Task: estimate the DFT-PBE result for cubic perovskite ScLaO3 (remark: doubtful).
Answer: energy per atom referenced to the P3m1 structure 7.64 meV/atom

Task: estimate the PBE+U result for trigonal Na11Li3Co2O9 (sodium lithium cobalt oxide) [P3, #143].
Answer: volume 13.5 Å³/atom

Task: estimate the PET-MAD-S 1.6 (machine-learned potential) result for BaSrTiSnO6 [Pmmm] (+1.2% biaxial strain in the (100) plane).
Answer: strain energy Es 3.999 meV/atom and mean biaxial stress (tension positive) 3.990 GPa

Q: What does GW (G0W0@PBEsol) give for monoclinic SnGeSSe [Pm, #6] (shear strain of +2.25% between the [010] and [100] directions)?
A: The calculated energy band gap is 0.83 eV.

Q: What does rigid-ion Morse (force field) give for hexagonal MgCu2TiO4 (magnesium copper titanium oxide) [P-6m2, #187]?
A: The volume is 10.2 Å³/atom.

Experiment gives Ga7Te10 (R32) at ambient pressure a = 14.323, c = 17.855 Å (diffraction).
Task: estimate the DFT-r2SCAN result for rhombohedral Ga7Te10 (gallium telluride) [R32, #155] (under 8 GPa).
Answer: cell parameter a 13.54 Å, c-axis length 17.13 Å, density ρ 6.457 g/cc, average nearest-neighbour interatomic distance 2.534 Å, minimum first-shell coordination distance d_min of Te 2.514 Å and d_max from Te to its first coordination shell 2.617 Å

Task: estimate the HSE06@PBE result for Os4GeSi3 [R3] (-3% biaxial strain in the (11-20) plane) (remark: doubtful: the step to a band edge, which was taken from another method's bands, may not hold here).
Answer: calculated minimum direct band gap 0.666 eV

Q: What does DFT-PBEsol give for tetragonal La2ScAlO6 (lanthanum scandium aluminum oxide) [P4/mmm, #123]?
A: The enthalpy of formation is -3.40 eV per atom.

Task: estimate the DFT-PBEsol result for orthorhombic PtCo3Si4 (platinum cobalt silicide) [Amm2, #38].
Answer: d_max from Co to its first coordination shell 2.930 Å

Q: What does PET-OMat-S (machine-learned potential) give for monoclinic Al5P2As3 [Cm, #8]?
A: The bulk modulus B is 73 GPa.

Q: What does DFT-PBEsol give for trigonal SnGeSi4 [P3m1, #156]?
A: The enthalpy of formation is 0.11 eV per atom.

Q: What does DFT-PBEsol give for triclinic Hf3ZrO8 (hafnium zirconium oxide) [P-1, #2] (P-1 ordering, 46% unlike pairs)?
A: The enthalpy of formation is -3.66 eV per atom.

Task: estimate the DFT-PBE result for monoclinic Sn5Ge3Si2 [Cm, #8] (biaxially strained by +1% in the (001) plane).
Answer: cell parameter a 14.54 Å, lattice constant b 4.402 Å, c-axis length 10.63 Å, density ρ 4.891 g/cc, average nearest-neighbour interatomic distance 2.606 Å and minimum first-shell coordination distance d_min of Sn 2.640 Å

Q: What does DFT-PBE give for a sheet of SbGaSe2Te (remark: doubtful)?
A: The E_vac − E_VBM is 4.26 eV.

Q: What does PBE+D3(BJ) give for rhombohedral MgHgSeTe [R3m, #160] (remark: doubtful: the gap is so narrow that the bands may be inverted)?
A: The mh* (harmonic average over directions) is 0.091 mₑ.

Task: estimate the DFT-PBEsol result for MgZn3O4 [Cc] (-1% biaxial strain in the (001) plane).
Answer: volume 11.8 Å³/atom

Experimentally, Cu (Fm-3m) has a bulk modulus of 137.1 GPa (300 K, ultrasonic pulse-echo).
Q: What does DFT (LDA) give for Cu [Fm-3m] (remark: doubtful)?
A: The bulk modulus B is 198 GPa.

Task: estimate the DFT-PBE result for rhombohedral Nb-Rh-Co-Al compound Nb2RhCoAl4 [R-3m, #166] (under 12 GPa).
Answer: volume 14.0 Å³/atom

Q: What does DFT-r2SCAN give for tetragonal ZrSnO4 (zirconium tin oxide) [P-4m2, #115]?
A: The calculated minimum direct band gap is 2.341 eV.

Q: What does DFT-PBE give for CaPbZr2O6 [Pmm2]?
A: The mh* (harmonic average over directions) is 1.162 mₑ.

Q: What does DFT-PBEsol give for In4PAs2Sb [R3m] (+1% biaxial strain in the (0001) plane)?
A: The volume is 29.5 Å³/atom.

Task: estimate the HSE06@PBE result for tetragonal Cs2SrZnBr6 (cesium strontium zinc bromide) [I4/m, #87].
Answer: calculated minimum direct band gap 3.964 eV

Q: What does DFT-PBEsol give for orthorhombic MoGe2 (molybdenum germanide) [Pnma, #62] (under uniaxial strain of +1.2% in the [100] direction)?
A: The d_max from Mo to its first coordination shell is 2.860 Å and the average transverse strain is -0.285 %.

Measurements on GaAl3O6 (alloy, R-3c) find a band gap of 7.88 eV (film, XPS energy-loss onset).
Task: estimate the HSE06@PBE result for rhombohedral GaAl3O6 (gallium aluminum oxide) [R3, #146].
Answer: calculated energy band gap 6.66 eV